Calculated properties

Task: estimate the HSE06 result for PbMgP2 (space group I-42d, no. 122).
Answer: atomic volume 26 Å³ per atom

Q: What does r²SCAN give for Ti2CoO4 (space group Fd-3m, no. 227) (remark: doubtful)?
A: The atomic volume is 11 Å³ per atom.

Q: What does r²SCAN give for Al5Ga3PAs7 (space group Pm, no. 6) (+1.6% [001] uniaxial strain)?
A: The atomic volume is 23 Å³ per atom.

Task: estimate the rVV10 result for C4H20B4Cl2N2O6 (space group P-1, no. 2) (under an applied pressure of 1 GPa).
Answer: atomic volume 9 Å³ per atom

Task: estimate the SevenNet-0 (machine-learned potential) result for PbHgAg2Se4 (space group Pmn21, no. 31).
Answer: atomic volume 30 Å³ per atom

Task: estimate the HSE06 result for CuSrBaAsO (space group Cm, no. 8).
Answer: atomic volume 23 Å³ per atom

Task: estimate the PBEsol+D3 result for Al4Ba (space group I4/mmm, no. 139).
Answer: atomic volume 23 Å³ per atom

Task: estimate the SevenNet-0 (machine-learned potential) result for MgHg2SeTe2 (space group Immm).
Answer: atomic volume 27 Å³ per atom

Q: What does r²SCAN give for Al3ScN4 (space group R3m, no. 160)?
A: The atomic volume is 11 Å³ per atom.

Task: estimate the r²SCAN result for AlAgSe2O8 (space group C2/m, no. 12) (under an applied pressure of 4 GPa).
Answer: atomic volume 12 Å³ per atom

Q: What does r2SCAN+D3(BJ) give for GaAgSe2 (space group R-3m, no. 166)?
A: The atomic volume is 23 Å³ per atom.
Experiment gives GaAgSe2 (I-42d) a volume of 24.26 Å³/atom (diffraction).

Q: What does r²SCAN give for Zn4Cd3SSe6 (space group Cm, no. 8) (+1.5% [010] uniaxial strain)?
A: The atomic volume is 25 Å³ per atom.

Q: What does SG4 give for ZnPo (space group P63mc) (+2% biaxial strain in the (0001) plane)?
A: The atomic volume is 32 Å³ per atom.
Measurements on unstrained ZnPo (F-43m) find a volume of 31.39 Å³/atom (diffraction).

Task: estimate the MS0 result for Zr3NO (space group R-3, no. 148).
Answer: atomic volume 14 Å³ per atom

Q: What does PBE give for Nb2Co3Pb (space group P63/mmc)?
A: The atomic volume is 15 Å³ per atom.

Q: What does rev-vdW-DF2 give for ZrSn3S7Te (space group P3m1)?
A: The atomic volume is 24 Å³ per atom.

Task: estimate the CHGNet 0.3.0 (machine-learned potential) result for Mn (space group Fm-3m, no. 225) (under an applied pressure of 10 GPa).
Answer: atomic volume 10 Å³ per atom
In experiments on Mn (I-43m) at ambient pressure, the volume is 12.20 Å³/atom (diffraction).

Task: estimate the BLYP result for Sn3SeTe2 (space group P-3m1, no. 164).
Answer: atomic volume 34 Å³ per atom

Task: estimate the SCAN+rVV10 result for tetragonal HfSrO3 (-1.5% [110] uniaxial strain).
Answer: atomic volume 13 Å³ per atom

Task: estimate the PBEsol result for CdCu2SiSe2Te2 (space group Fmm2, no. 42) (biaxially strained by -0.75% in the (100) plane).
Answer: atomic volume 24 Å³ per atom

Task: estimate the MEAM (force field) result for TiPd2 (space group I4/mmm) (+3% uniaxial strain along [100]).
Answer: atomic volume 15 Å³ per atom

Task: estimate the PET-MAD-S 1.6+D3(BJ) (machine-learned potential) result for AlNaO2 (space group P63/mmc, no. 194).
Answer: atomic volume 11 Å³ per atom

Task: estimate the r²SCAN result for MoRaF6 (space group R-3m, no. 166).
Answer: atomic volume 16 Å³ per atom

Task: estimate the r²SCAN result for TaAl2N3O (space group Immm, no. 71).
Answer: atomic volume 12 Å³ per atom

Q: What does SevenNet-l3i5 (machine-learned potential) give for LiLu2NbO6 (space group P21/c) (+1.6% biaxial strain in the (010) plane)?
A: The atomic volume is 12 Å³ per atom.

Task: estimate the r²SCAN result for Cd2SrK2Te4 (space group C2/m, no. 12) (biaxially strained by -1.6% in the (010) plane).
Answer: atomic volume 36 Å³ per atom

Task: estimate the PBEsol result for CuInS2 (space group Fdd2) (I-42d order) (remark: doubtful: it relaxed to a cell whose proportions differ from the given one's by over 8%).
Answer: atomic volume 21 Å³ per atom
When CuInS2 (I-42d) is measured, the volume is 21.22 Å³/atom (diffraction).

Q: What does PBEsol give for Mn2OsSi (space group F-43m)?
A: The atomic volume is 12 Å³ per atom.

Task: estimate the PBEsol result for BiSn2Au (space group P21/m, no. 11).
Answer: atomic volume 25 Å³ per atom

Task: estimate the rev-vdW-DF2 result for Pt2Se3 (space group Cmcm, no. 63).
Answer: atomic volume 23 Å³ per atom

Q: What does HSE06 give for Zn2Hg3S5 (space group Cm, no. 8)?
A: The atomic volume is 23 Å³ per atom.

Task: estimate the PET-OMat-S (machine-learned potential) result for GaIr2Ti (space group I4/mmm, no. 139).
Answer: atomic volume 15 Å³ per atom